DFT results

karrooite (MgTi2O5), -2% biaxial strain in the (100) plane / r²SCAN / lattice constant a: 3.799 angstrom / lattice constant b: 9.534 angstrom / unit-cell edge length c: 9.803 angstrom / density ρ: 3.742 g/cc / mean NN distance: 1.884 angstrom / shortest center-to-vertex distance in the O coordination polyhedron: 1.802 angstrom [measured: MgTi2O5 (Cmcm): a = 3.745, b = 9.749, c = 9.991 Å (powder XRD, on the paper's own axes); unstrained MgTi2O5 (Cmcm): density 3.58 g/cm³]